| formula | space group | case | method | remark | theoretical band-gap energy [eV] | measured |
|---|---|---|---|---|---|---|
| GaAl4P4As | R3m | - | HSE06+D3(BJ) | - | 2.1 | - |
| zincblende SiGe | - | - | revPBE | - | 0.7 | Si0.5Ge0.5 (alloy, amorphous): optical gap 1.45 eV (film, hydrogenated a-Si,Ge:H, about 50 at.% Ge, glow discharge, Tauc plot) |
| trigonal LiCaAlF<sub>6</sub> (lithium calcium aluminum fluoride) | P-31c, No. 163 | -1.5% biaxial strain in the (0001) plane | PBE+D3(BJ) | - | 8.0 | unstrained LiCaAlF6 (P-31c): band gap 12.65 eV (single crystal, synchrotron VUV reflection and luminescence excitation spectra) |
| SeS2 | C2 | at 1 GPa | GW (G0W0 from PBE) | - | 1.9 | - |
| cubic AlCNi<sub>3</sub> | Pm-3m, No. 221 | -0.75% biaxial strain in the (001) plane | PBEsol | - | 0.0 | - |
| MoCrB4 | P6/mmm | +2.25% uniaxial strain along [1-100] | PBEsol | - | 0.0 | - |
| triclinic Ge<sub>6</sub>STe<sub>5</sub> | P1, No. 1 | +1% biaxial strain in the (001) plane | HSE06@PBE | - | 0.7 | - |
| BiSb3Te6 | - | sheet, +3% biaxial strain in its plane | HSE06@PBE | doubtful: the k-points may have missed a band edge, or a crossing of bands | 0.9 | - |
| monoclinic HfSi<sub>5</sub>N<sub>8</sub> | Pm, No. 6 | - | HSE06 | - | 4.3 | - |
| rhombohedral InGaO<sub>3</sub> | R-3, No. 148 | +1.6% uniaxial strain along [0001] | GW (G0W0 from PBE) | - | 3.1 | unstrained InGaO3 (β-Ga2O3 type, C2/m): band gap 3.3 eV (approximate) |
| tetragonal Sr<sub>2</sub>SnTiO<sub>6</sub> | I4/m, No. 87 | - | PBE | - | 2.8 | - |
| tetragonal Rb<sub>2</sub>Sn<sub>2</sub>H<sub>5</sub>Br | P4/mmm, No. 123 | at 3 GPa | PBE | - | 0.0 | - |
| Sn3Se5S | - | sheet, +3% biaxial strain in its plane | r2SCAN+rVV10 | - | 1.3 | - |
| trigonal HfTa<sub>2</sub>C<sub>3</sub> | P-3m1, No. 164 | - | PBEsol | - | 0.0 | - |
| HfSiC2 | P3m1 | +1% uniaxial strain along [0001] | HSE06@PBE | - | 1.8 | - |
| cubic ScSn<sub>2</sub> | Fd-3m, No. 227 | - | PBE | - | 0.0 | - |